Computed values

HSE predicts that Ag2GeS3(010) surface (space group Cc) (6.0 Å film) has a theoretical band gap of 2.22 eV. Experiment gives bulk Ag2GeS3 (Cmc21) a band gap of 1.98 eV (optical absorption edge).
GGA-PBEsol predicts that Zn at the Sn position in CaIrGaSn (space group Cmc2_1) (1 in 8) has a density of states within about 0.4 eV of the Fermi level of 0.463 states/eV per atom.
PBEsol+DMFT gives a neutral As vacancy defect in CaRhAsF (space group P4/nmm) (32-atom cell) a largest lasting moment of a d shell in the paramagnet of 0.051 μB and a largest instantaneous moment of a d shell of 1.161 μB.
r²SCAN predicts that a neutral Cd vacancy (site 1 of 3) in MgCd3S3Se (space group Pm) (32-atom cell) (remark: doubtful) has a net spin moment of the cell of 1.924 μB.
GGA-PBEsol predicts that a neutral Cr-on-Rh antisite defect (next to 4 Cr and 8 Rh) in Cr2Rh3 (space group I4/mmm) (25-atom cell, Cr-rich) has a formation energy of 0.60 eV.
PET-OMat-S (machine-learned potential) predicts that YMn2Ga4 (space group I4/mmm) has a formation energy of -0.33 eV per atom.
GGA-PBEsol gives Pd2AsTe(010) surface (space group P2_1/c) (9.7 Å film) a surface energy of 0.84 J/m².
r²SCAN predicts that Sr2O5I (space group C2) has a lattice constant a of 10.81 Å, a lattice constant b of 4.818 Å, a lattice constant c of 6.756 Å, a density of 4.321 g/cm³, a mean distance to the nearest neighbour of 2.039 Å and a β of the conventional cell of 123.4 °.
r²SCAN predicts that the (001) surface of V (space group Fd-3m) (8.0 Å film) has a work function of 3.57 eV. As measured, V (bcc, Im-3m) has a work function of 4.3 eV (photoelectric emission).
HSE gives Si at the Al position (site 1 of 2) in Sc3In2Al3N8 (space group P2/m) (1 in 6) a theoretical widest gap near the Fermi level of 2.615 eV and a theoretical gap between filled and empty levels of 0.000 eV.
r2SCAN+SOC gives the (100) surface of Ti2Pt2Pd (space group P4/mbm) (10.9 Å film) a density of states within about 0.2 eV of the Fermi level of 0.898 states/eV per atom.
HSE gives a neutral Pd vacancy defect (next to 4 Hf and 8 Pd) in HfPd5Cu2 (space group C2/m) (32-atom cell, from the pure elements) (remark: doubtful: it includes the strain energy of another functional's geometry) a formation energy of 2.28 eV.
DFT-LDA gives the (11-20) surface of SrPtZn (space group P-6m2) (10.8 Å film) a work function of 3.44 eV.
MACE-MPA-0 (machine-learned potential) predicts that Hf5CuZn4 (space group P4/mmm) has a volume of 17.7 Å³ per atom.
GGA-PBEsol gives NiVO4 (space group C2/m) (remark: doubtful) a formation energy of -1.68 eV per atom.
r2SCAN+SOC gives BaAgZn2(11-20) surface (space group R-3m) (6.7 Å film) a surface energy of 0.70 J/m².
HSE predicts that CaY3(10-10) surface (space group P6_3/mmc) (12.6 Å film) has a work function of 3.21 eV.
GGA-PBEsol predicts that O at the B position in Sc2CrIr5B2 (space group P4/mbm) (1 in 8) has a density of states within about 0.4 eV of the Fermi level of 0.552 states/eV per atom, a spin polarisation near the Fermi level of 45.86 %, a net spin moment of the cell of 7.524 μB and a largest spin moment on one atom of 2.019 μB.
HSE predicts that RuPtNi2(100) surface (space group I-4m2) (5.4 Å film) has a density of states within about 0.2 eV of the Fermi level of 0.799 states/eV per atom.
r2SCAN+D3(BJ) predicts that Ru substituting for Mo in 2H-MoSe2 (space group P63/mmc) (1 in 8) has a theoretical gap between filled and empty levels of 0.000 eV.
GGA-PBEsol gives Hf3Pd3Zn2 (space group P6_3/mcm) (remark: doubtful: the average over energy may be far from the value at the Fermi level itself, and can even change the other way) a density of states within about 0.4 eV of the Fermi level of 0.636 states/eV per atom.
PET-OMat-S (machine-learned potential) gives TaNbVW (space group F-43m) a formation energy of -0.01 eV per atom.
r²SCAN gives Au substituting for Mg (14-fold site) in Mg3Ag4Al (space group I4/mmm) (16.7% Au) a lattice constant a of 4.573 Å, a lattice constant c of 13.23 Å, a mean distance from the doped site to its 14 nearest neighbours of 3.038 Å and a change in volume per atom of -0.841 %.
BLYP predicts that V2Sn3Te10 (space group C2/m) has a density of states within about 0.4 eV of the Fermi level of 0.667 states/eV per atom, a spin polarisation near the Fermi level of 19.91 % and a largest spin moment on one atom of 1.187 μB.
r²SCAN gives Zn2Sn2BiAsSb2 (space group P1) a formation energy of -0.09 eV per atom.
r2SCAN+SOC gives a neutral Cu vacancy (site 2 of 2) in WPd5Cu4 (space group P4/mmm) (40-atom cell, from the pure elements) (remark: doubtful: it includes the strain energy of another functional's geometry) a formation energy of 1.30 eV.
WC predicts that Sr2Ni3(10-10) surface (space group P-3m1) (3.5 Å film) has a magnetic moment of 0.27 μB per atom.
GGA-PBEsol gives ZrMnPt2 (space group I4/mmm) a lowest optical phonon at the zone centre (negative if imaginary) of 111.0 cm⁻¹.
GGA-PBEsol gives a neutral Ga vacancy (site 1 of 2) in Ga2AlN3 (space group Cc) (36-atom cell) a net spin moment of the cell of 3 μB and a largest spin moment on one atom of 0.518 μB.
r²SCAN predicts that V2WB6(10-10) surface (space group P6/mmm) (9.0 Å film) has a mean distance to the nearest neighbour of 1.907 Å, a distance between the film's outermost nuclei of 7.652 Å and a shortest distance between two atoms of 1.708 Å.
GGA-PBEsol predicts that Ag2CuAl(110) surface (space group P4mm) (6.4 Å film) has a density of states within about 0.2 eV of the Fermi level of 0.364 states/eV per atom.
HISS gives H at the O position (site 3 of 3) in beta-SeO2 (1 in 16) (remark: doubtful) a theoretical widest gap near the Fermi level of 2.182 eV.